DFT results

trinickel silicide (Pm-3m, cubic), (001) biaxial strain, ε = -1% by GFN1-xTB (tight binding) (remark: without LO-TO splitting) → top zone-centre optical mode 163 1/cm
Sc3Ga5BAl3N12 (P31m, trigonal), (10-10) biaxial strain, ε = -1% by PBEsol (remark: without LO-TO splitting) → top zone-centre optical mode 807 1/cm
Sr2RuTaO6 (P4/mmm) by MACE-MPA-0 (machine-learned potential) (remark: without LO-TO splitting) → top zone-centre optical mode 657 1/cm
cubic CsO4Cl (F-43m, cubic), (001) biaxial strain, ε = +0.8% by PET-MAD-S 1.6 (machine-learned potential) (remark: without LO-TO splitting) → top zone-centre optical mode 1079 1/cm
TiWSi2 (P-6m2, hexagonal) by MACE-MPA-0 (machine-learned potential) (remark: without LO-TO splitting) → top zone-centre optical mode 231 1/cm
Na6S5O (P31m, trigonal) by r²SCAN (remark: without LO-TO splitting) → top zone-centre optical mode 675 1/cm
tantalum disulfide, atomically thin sheet, +0.75% in-plane biaxial strain by PBEsol (remark: without LO-TO splitting) → top zone-centre optical mode 391 1/cm
ZrFe2SrO6 (R32, rhombohedral) by CHGNet 0.3.0 (machine-learned potential) (remark: without LO-TO splitting) → top zone-centre optical mode 584 1/cm
1T-hafnium diselenide, sheared by +1.5% between the [11-20] and [0001] axes by optB88-vdW (remark: without LO-TO splitting) → top zone-centre optical mode 207 1/cm
Zn2Pb2SeSTe2 (P3m1, trigonal) by PET-OMat-S (machine-learned potential) (remark: without LO-TO splitting) → top zone-centre optical mode 268 1/cm
PbBrI, atomically thin sheet by r²SCAN (remark: without LO-TO splitting) → top zone-centre optical mode 134 1/cm
rock-salt InN (Fm-3m), +1.6% uniaxial strain along [001] by MACE-MPA-0 (machine-learned potential) (remark: without LO-TO splitting) → top zone-centre optical mode 232 1/cm; vs experimental value: InN (F-43m): highest zone-centre phonon 457 cm⁻¹ (film, Raman scattering)
ZnSc2SiO6 (I4/m) by MACE-MPA-0 (machine-learned potential) (remark: without LO-TO splitting) → top zone-centre optical mode 892 1/cm
AlInN2 (Pmn2_1, orthorhombic) by PBE (remark: without LO-TO splitting) → top zone-centre optical mode 704 1/cm
Fe2BiScO6 (R3, rhombohedral) by MACE-MPA-0 (machine-learned potential) (remark: without LO-TO splitting) → top zone-centre optical mode 569 1/cm
MnI2, sheet by PBEsol (remark: not the ground state; without LO-TO splitting) → top zone-centre optical mode 194 1/cm
IrMoTi2Si4 (Pm, monoclinic) by PET-MAD-S 1.6 (machine-learned potential) (remark: without LO-TO splitting) → top zone-centre optical mode 470 1/cm
InScO3 (Cm, monoclinic) by MACE-MPA-0 (machine-learned potential) (remark: without LO-TO splitting) → top zone-centre optical mode 627 1/cm
PbYPS (P4/mmm, tetragonal), (001) biaxial strain, ε = -4.5% by RPBE (remark: without LO-TO splitting) → top zone-centre optical mode 254 1/cm
CaSi2 (P4132) by PBEsol (remark: without LO-TO splitting) → top zone-centre optical mode 460 1/cm; vs experimental value: CaSi2 (layered Zintl phase, R-3m): highest zone-centre phonon 415 cm⁻¹ (powder, Raman spectroscopy)
As2S3 (C2/m) by r2SCAN+rVV10 (remark: without LO-TO splitting) → top zone-centre optical mode 355 1/cm
Al2NP (P3m1, trigonal), (10-10) biaxial strain, ε = -1.2% by PET-MAD-S 1.6 (machine-learned potential) (remark: without LO-TO splitting) → top zone-centre optical mode 688 1/cm
NbTaC2 (R-3m, rhombohedral), (0001) biaxial strain, ε = -3% by PBE (remark: without LO-TO splitting) → top zone-centre optical mode 682 1/cm
InAlPSb (P-4m2), on the lattice of InAlAsSb by PBEsol (remark: without LO-TO splitting) → top zone-centre optical mode 350 1/cm
fluorite-type CoSi2 (Fm-3m), -0.75% biaxial strain in the (110) plane by GFN1-xTB (tight binding) (remark: without LO-TO splitting) → top zone-centre optical mode 346 1/cm
ZnCdO2 (P-4m2, tetragonal) by PET-OMAD-S (machine-learned potential) (remark: without LO-TO splitting) → top zone-centre optical mode 492 1/cm
In6PAs5 (P3m1) by PET-OMAD-S (machine-learned potential) (remark: without LO-TO splitting) → top zone-centre optical mode 310 1/cm
Al2Ru (P-3m1, trigonal), keeping the CoAl2 lattice by SevenNet-0 (machine-learned potential) (remark: without LO-TO splitting) → top zone-centre optical mode 488 1/cm
rock-salt titanium nitride (Fm-3m, cubic) by PBEsol (remark: without LO-TO splitting) → top zone-centre optical mode 537 1/cm
CuO (Fm-3m), at 12 GPa by PBE (remark: without LO-TO splitting) → top zone-centre optical mode 400 1/cm; vs experimental value: CuO (monoclinic (tenorite), C2/c) at ambient pressure: highest zone-centre phonon 625 cm⁻¹ (powder, 300 K, Raman spectroscopy)
lithium tantalate (Cmcm, orthorhombic) by PET-OMAD-S (machine-learned potential) (remark: without LO-TO splitting) → top zone-centre optical mode 883 1/cm
Ga2Al2AsSb3 (R3m), -1.5% uniaxial strain along [0001] by PET-OMat-S (machine-learned potential) (remark: without LO-TO splitting) → top zone-centre optical mode 328 1/cm